Computed values

At the vdW-DF level, BaIrAlO<sub>6</sub> [P312] shows a calculated energy band gap of 0.00 eV.
At the HISS level, Mn<sub>2</sub>CrSnS<sub>6</sub> [R3] shows a calculated energy band gap of 0.00 eV.
At the DD-r2SCANH level, AsOF [Cc] (+3% biaxial strain in the (100) plane, other dimensions held) shows a calculated energy band gap of 7.60 eV.
At the DFT-HSE06 level, YScN<sub>2</sub> [C2/m] (-3% uniaxial strain along [010]) shows a calculated energy band gap of 0.88 eV.
At the sX-LDA level, ordered Mg<sub>0.5</sub>Cd<sub>0.5</sub>SnO<sub>2</sub> [Pmm2] shows a calculated energy band gap of 0.54 eV.
According to r2SCAN+rVV10, TiCoIrPt [P4<sub>2</sub>22] has a calculated energy band gap of 0.00 eV.
At the DFT-r2SCAN level, Ni<sub>12</sub>AlP<sub>3</sub> [P4/mmm] (+1.6% biaxial strain in the (100) plane, other dimensions held) shows a calculated energy band gap of 0.00 eV.
At the SCAN level, Ta<sub>2</sub>NbPO<sub>10</sub> [Cm] shows a calculated energy band gap of 2.56 eV.
At the DFT-PBEsol level, Ba<sub>2</sub>Ca<sub>2</sub>ZnCu [Pm] (on the lattice of Ba2Ca2ZnCd) shows a calculated energy band gap of 0.00 eV.
At the DFT-r2SCAN level, Mg6SnAl [P4/mmm] (+1.5% biaxial strain in the (100) plane) shows a calculated energy band gap of 0.00 eV.
At the v2-sregTM level, SrZn<sub>3</sub>Ga [I4mm] shows a calculated energy band gap of 0.00 eV.
At the HSE03 level, Cu<sub>4</sub>ZnGa<sub>3</sub> [R-3m] shows a calculated energy band gap of 0.00 eV.
In the lab, KTaO3 (Pm-3m) shows a band gap of 3.6 eV (perovskite). According to DD-PBE0, cubic perovskite KTO has a calculated energy band gap of 3.65 eV.
According to DFT-r2SCAN, Nb<sub>3</sub>Ir<sub>3</sub>Ge<sub>2</sub>Si [P-62m] has a calculated energy band gap of 0.00 eV.
At the B3LYP level, PbFCl-type gadolinium oxychloride shows a calculated energy band gap of 6.20 eV.
At the HSE12s level, PbMgSe2 [Pmmn] (+4.5% shear strain between [010] and [100]) shows a calculated energy band gap of 1.48 eV.
In the lab, unstrained ZnSe (wurtzite, P63mc) shows a band gap of 2.83 eV (300 K). According to GW (G0W0 from HSE06), wurtzite zinc selenide [P6<sub>3</sub>mc] (-0.75% uniaxial strain along [1-100]) has a calculated energy band gap of 2.86 eV.
At the optB86b-vdW level, VFeIrNi [Pmmm] (remark: doubtful) shows a calculated energy band gap of 0.00 eV.
At the r2SCAN+D3(BJ) level, DyIBr [P2<sub>1</sub>/m] shows a calculated energy band gap of 0.00 eV.
At the DFT-r2SCAN level, WC-type zirconium monotelluride (+2.4% uniaxial strain along [11-20], other dimensions held) shows a calculated energy band gap of 0.00 eV.
According to DFT-HSE06, Ba<sub>2</sub>Nb<sub>5</sub>O<sub>9</sub> [P4/mmm] (+1% biaxial strain in the (001) plane) has a calculated energy band gap of 0.00 eV.
According to DFT-PBEsol, Fe<sub>3</sub>Zn [Fm-3m] has a calculated energy band gap of 0.00 eV.
When unstrained BP (F-43m) is measured, the band gap is 2.0 eV (300 K). According to DFT-HSE06, wurtzite BP [P63mc] (+4.5% shear strain between [1-100] and [11-20]) has a calculated energy band gap of 1.20 eV.
At the DFT (LDA) level, TaZr<sub>3</sub>Co<sub>4</sub> [Pmmm] shows a calculated energy band gap of 0.00 eV.